Calculated properties

crystal  symmetry  case  experiment  functional  volume [Å³/atom]
zinc-blende CdS  F-43m  -  volume 24.81 Å³/atom (diffraction)  DFT (PBE)  25.9
orthorhombic SrMnB<sub>3</sub>O<sub>7</sub>  Cmme, No. 67  -  -  PBE+U  9.5
tetragonal PbSrZr<sub>2</sub>O<sub>6</sub>  P4/mmm, No. 123  at 6 GPa  -  DFT (PBE)  14.1
tetragonal nickelous oxide  P4<sub>2</sub>/mmc, No. 131  -  NiO (Fm-3m): volume 9.11 Å³/atom (diffraction)  DFT (PBEsol)  9.6
rhombohedral Cu<sub>2</sub>ZrWO<sub>6</sub>  R-3, No. 148  -  -  DFT (PBEsol)  11.1
orthorhombic SrMgHfPbO<sub>6</sub>  Pmm2, No. 25  -  -  DFT (PBEsol)  14.5
tetragonal Pb<sub>3</sub>SnSe<sub>4</sub>  P4/mmm, No. 123  +2.4% [110] uniaxial strain  -  rSCAN  29.4
monoclinic CdCo<sub>4</sub>O<sub>5</sub>  Cm, No. 8  -  -  PET-OMat-S (machine-learned potential)  13.1
Sr4SSe3  R-3m  +0.5% uniaxial strain along [11-20]  -  DFT (PBE)  30.5
monoclinic Pt<sub>8</sub>GeSi<sub>7</sub>  Pm, No. 6  +3% (100) biaxial strain  -  DFT (PBEsol)  15.5
MnP-type nickel monosilicide  Pnma, No. 62  -  volume 12.15 Å³/atom (diffraction)  DFT (PBEsol)  11.8
Sc2O2Se  I4/mmm  at 9 GPa  -  CHGNet 0.3.0 (machine-learned potential)  13.6
orthorhombic Ba<sub>3</sub>B<sub>2</sub>As<sub>4</sub>  P2<sub>1</sub>2<sub>1</sub>2<sub>1</sub>, No. 19  at 8 GPa  -  DFT (r2SCAN)  26.1
CdZnSe2  P3m1  -  -  DFT (LDA)  24.2
Nb2CoNiSi2  R-3m  -  -  SevenNet-l3i5 (machine-learned potential)  15.5
hexagonal gadolinium sesquioxide  -  +0.8% [0001] uniaxial strain  unstrained Gd2O3 (Ia-3): volume 15.80 Å³/atom (293 K, diffraction)  SevenNet-0+D3(BJ) (machine-learned potential)  14.2
orthorhombic Ga<sub>2</sub>YN<sub>3</sub>  Immm, No. 71  -  -  DFT (r2SCAN)  11.3
1T-HfSe2  P-3m1  -4.5% biaxial strain in the (0001) plane  -  rev-vdW-DF2  23.5
hexagonal Ni<sub>3</sub>SnBi  P-6m2, No. 187  -  -  MACE-MPA-0 (machine-learned potential)  16.8
YAl3N4  Pm-3m  -  -  DFT (PBE)  10.5
cubic Zn<sub>3</sub>HgTe<sub>4</sub>  P-43m, No. 215  P-43m ordering  -  MACE-MPA-0 (machine-learned potential)  31.6
orthorhombic NbMoReWS<sub>8</sub>  Pmm2, No. 25  +1% (010) biaxial strain  -  r2SCAN+D3(BJ)  18.2
Mg2CdCaS4  Cm  -  -  SevenNet-0 (machine-learned potential)  25.7
hexagonal FeCo<sub>2</sub>Ni  P-6m2, No. 187  -  -  EAM (force field)  11.1
orthorhombic Ti<sub>4</sub>GaAl<sub>3</sub>  Pmmm, No. 47  +1% (010) biaxial strain  -  DFT (PBE)  16.3
trigonal Ge<sub>2</sub>InGaTe<sub>5</sub>  P3m1, No. 156  at 3 GPa  -  rVV10  27.7
rhombohedral scandium orthoaluminate  R32, No. 155  R32 configuration, 75% heteroatomic pairs  ScAlO3 (Pnma): volume 9.30 Å³/atom (293 K, diffraction)  DFT (PBEsol)  10.0
rhombohedral ZrTiN<sub>2</sub>  R-3m, No. 166  -  -  DFT (LDA)  10.4
orthorhombic K<sub>3</sub>B<sub>2</sub>Ta<sub>2</sub>NbO<sub>12</sub>  Amm2, No. 38  -  -  SevenNet-l3i5 (machine-learned potential)  13.6
rhombohedral AgGaOS  R3m, No. 160  -  -  DFT (PBEsol)  14.1
CoFe  Pm-3m  +1% uniaxial strain along [111]  unstrained CoFe (Pm-3m): volume 11.66 Å³/atom (diffraction)  PET-OMat-S (machine-learned potential)  11.5
monoclinic Sc<sub>7</sub>InN<sub>8</sub>  C2/m, No. 12  +1.5% [010] uniaxial strain  -  PET-OMAD-S (machine-learned potential)  11.4